Computed values

formula, symmetry, system, functional, remark, result, measured
selenium (Se), "Cmcm, orthorhombic", -, rVV10, -, lowest optical phonon frequency at Γ (imaginary shown as negative) 30.59 cm^-1, -
TaNb5Fe2, I4/mmm, -, PET-OMat-S (machine-learned potential), -, C44 42.49 GPa; Poisson's ratio from the Hill-averaged bulk and shear moduli 0.391; longitudinal sound velocity v_l (polycrystalline) 5.084 km/s; S-wave velocity of the polycrystalline material 2.155 km/s; Debye temperature (elastic) 284.9 K, -
intermetallic Ba2SrGa2, "P-3m1, trigonal", -, HISS+SOC, -, theoretical band gap 0.00 eV, -
In3PAs2, "Cmc21, orthorhombic", -, GFN1-xTB (tight binding), -, average volume per atom 27.5 A^3/atom, -
MgCd5Se4Te2, P31m, on the lattice of MgZn5Se4Te2, B3PW91, -, theoretical band gap 2.33 eV, -
gallium tin antimonide (GaSnSb), "P-3m1, trigonal", +3% uniaxial strain along [1-100], r²SCAN, without LO-TO splitting, highest Γ-point phonon frequency 243 cm^-1, -
BaCaZnTe3, Cmcm, +4.5% shear strain between [001] and [100], mBJ, -, theoretical band gap 1.92 eV, -
SrCdAsI, "R-3m, rhombohedral", -, HSE06+D3(BJ), -, bulk modulus B 31 GPa, -
intermetallic Sc3Cu2, "I4/mmm, tetragonal", at 4 GPa, GGA-PBEsol, -, lowest optical phonon frequency at Γ (imaginary shown as negative) 126.5 cm^-1, -
intermetallic Pt7Ga, "Fm-3m, cubic", -, r²SCAN, -, formation energy -0.23 eV atom⁻¹, -
intermetallic YGa2, "Cmcm, orthorhombic", -, GGA-PBEsol, -, DOS within ~0.2 eV of E_F 0.458 states/eV per atom, -
full-Heusler MnCo2Al, -, +2.4% biaxial strain in the (111) plane, AM05, -, magnetic moment 1.01 μ_B/atom, "unstrained MnCo2Al (Fm-3m): saturation moment per atom 0.99 μB (polycrystal, 5 K, SQUID magnetometry)"
rubidium sodium zinc fluoride (Rb2NaZnF6), "Fm-3m, cubic", -, PET-MAD-S 1.6 (machine-learned potential), -, bulk modulus B 45 GPa, -
ZrV2N, P4/nmm, on the lattice of ZrTa2N, PBEsol+DMFT, -, highest long-lived on-site d-electron moment in the paramagnetic (PM) phase 0.909 Bohr magnetons; largest instantaneous d-electron local moment 2.164 Bohr magnetons; quasiparticle mass enhancement 1.777, -
intermetallic La4NiIn3, "Pmm2, orthorhombic", -, r²SCAN, -, lowest optical phonon frequency at Γ (imaginary shown as negative) -32.44 cm^-1, -
NaLaHfO4, P4/nmm, -, WC, doubtful: it includes the strain energy of another functional's geometry, formation energy -3.08 eV atom⁻¹, -
intermetallic TiZn2, "P-62m, hexagonal", -, r²SCAN, doubtful, "ρ_ab (phonon-limited, 300 K) 69.53 μΩ·cm; ρ_c (phonon-limited, 300 K) 27.30 μΩ·cm; electron-phonon coupling strength λ 0.160; mean free path of electrons at 300 K 7.501 nm", -
chromium tetraboride (CrB4), "Immm, orthorhombic", -0.8% biaxial strain in the (001) plane, GGA-PBEsol, without LO-TO splitting, highest Γ-point phonon frequency 970 cm^-1, -
barium zinc aluminum germanide (BaZn2AlGe), "Imm2, orthorhombic", -, r²SCAN, -, lattice parameter a 4.331 Å; cell parameter along the b axis 4.459 Å; c lattice constant 11.29 Å; density ρ 5.598 g/cm³; average nearest-neighbor distance 2.766 Å, -
ordered Hf0.2Zr0.8Se2, "P-3m1, trigonal", +1% uniaxial strain along [11-20], LDA, -, theoretical minimum direct band gap 0.882 eV, -
In2GaAl2P5, I-4m2, -, r²SCAN, -, average volume per atom 22.4 A^3/atom, -
tetragonal Mn3Ge, I4/mmm, -, r2SCAN+SOC, not the ground state; doubtful, DOS within ~0.2 eV of E_F 0.673 states/eV per atom; largest on-site spin moment 3.291 Bohr magnetons; largest single-atom μ_orb (magnitude) 0.004 Bohr magnetons, "ordered moment 1.9 μB (D0_22, for Mn, 298 K, composition Mn3.4Ge, site II)"
silver aluminum selenide (AgAlSe2), "P3m1, trigonal", -, GGA-PBEsol, -, average volume per atom 20.9 A^3/atom, AgAlSe2 (I-42d): volume 23.83 Å³/atom (diffraction)
ordered Mg1.5Zn0.5In, "P4/mmm, tetragonal", -, GGA-PBEsol, -, DOS within ~0.2 eV of E_F 0.399 states/eV per atom; isotropic shear modulus μ (Hill approximation) 18.70 GPa; E_VRH 49.61 GPa; C11 78.78 GPa; C12 29.21 GPa; C13 34.76 GPa, -